DFT results

Within PBE, ordered Sc0.75Ga0.25N (R-3m, #166) is found to have an elastic constant C13 of 89.36 GPa, an elastic constant C33 of 410.0 GPa, an elastic constant C44 of 95.15 GPa, a νH of 0.262, a polycrystalline longitudinal sound velocity of 8.465 km s⁻¹ and an isotropic aggregate VS of 4.807 km s⁻¹.

BaLaGaO4 (I4mm, #107) was studied in MACE-MPA-0+D3(BJ) (machine-learned potential), where its G_VRH equals 58.85 GPa, its E_Hill equals 153.7 GPa, its elastic constant C11 equals 203.2 GPa, its elastic constant C12 equals 88.28 GPa, its elastic constant C13 equals 98.25 GPa and its elastic constant C33 equals 211.5 GPa.

Within SevenNet-0 (machine-learned potential), In2GaAlO6 (R3) is found to have a formation energy from the elements of -2.0 eV per atom.

Within AM05, orthorhombic TiNiSi (+1.5% equibiaxial strain in (001)) is found to have an atomic volume of 13 Å³ per atom. In the lab, unstrained TiNiSi (Pnma) shows a volume of 13.19 Å³/atom (diffraction).